PBEsol run on zinc-blende boron monophosphide finished: bulk modulus = 169 GPa [observed: bulk modulus 172 GPa]
PBE run on B20 AlPd finished: lattice constant a = 4.905 Å, density = 7.510 g/cm³, mean distance to the nearest neighbour = 2.576 Å, shortest distance between two atoms = 2.576 Å [observed: a = 4.867 Å (FeSi type (B20), high-temperature phase); AlPd (rhombohedral, R-3): density 7.75 g/cm³ (298 K, X-ray density, X-ray diffraction)]
SevenNet-0 (machine-learned potential) run on (1 0 0) ScLaSi surface in I4/mmm, No. 139, film thickness 6.5 Å finished: surface energy = 1.02 J/m2
HSE06@PBE run on Bi2Te2S in R-3m, sheet, 1 layer finished: calculated smallest direct gap = 1.815 eV [observed: bulk Bi2Te2S (R-3m): band gap 0.22 eV (polycrystal, from the Seebeck coefficient against temperature)]